According to GGA-PBE, the (10-10) surface of wurtzite AlSb (film thickness 7.6 Å) has a surface energy of 0.46 J/m².
According to LDA, a neutral W-on-Ge antisite in WGe2 (I4/mmm) (27-atom cell) has a density of states within about 0.4 eV of the Fermi level of 0.345 states/eV per atom.
At the WC level, face-centered cubic Co shows a density of states within about 0.4 eV of the Fermi level of 1.155 states/eV per atom, a spin polarisation near the Fermi level of -65.53 % and a largest spin moment on one atom of 1.700 μB. When Co (cubic close-packed (fcc), nanocrystalline, Fm-3m) is measured, the ordered moment is 1.8 μB (film, 21.6 nm, for Co, 300 K, SQUID magnetometry).
At the MACE-MPA-0 (machine-learned potential) level, Ta$_3$SiGe$_5$ (C2, no. 5) shows a bulk modulus of 194 GPa.
At the LDA level, TiP (titanium phosphide) (P6$_3$/mmc, no. 194) shows a density of states within about 0.2 eV of the Fermi level of 0.358 states/eV per atom.
According to PBE0@PBE, monoclinic GeP has a computed smallest direct gap of 1.776 eV. In experiments on it, the band gap is 0.9 eV.
At the HSE level, the (11-20) surface of GaAlAs$_2$ (gallium aluminum arsenide) (R3m, no. 160) (film thickness 6.0 Å) shows a computed band gap of 0.91 eV.
At the vdW-DF-C09 level, neutral H$_\text{i}$ in 2H-SiC (48 atoms per supercell) shows a net spin moment of the cell of 1 μB and a largest spin moment on one atom of 0.414 μB.
At the GGA-PBEsol level, the (100) surface of intermetallic Ru$_2$CuAl$_6$ (C2/m, no. 12) (film thickness 12.5 Å) shows a density of states within about 0.2 eV of the Fermi level of 0.371 states/eV per atom.
According to HSE06@PBE, Ga$_3$Al$_4$PAs$_6$ (Cm, no. 8) has a computed band gap of 1.93 eV.
At the r²SCAN level, the (110) surface of GeSiO4 (C2221) (10.0 Å film) shows an ionization potential of 8.42 eV.
At the r2SCANh level, neutral Va$_\text{N}$ (next to 2 Ge and 1 Si) in Ge$_3$Si$_3$N$_8$ (R3, no. 146) (28 atoms per supercell) (remark: doubtful) shows a net spin moment of the cell of 0.249 μB and a largest spin moment on one atom of 0.045 μB.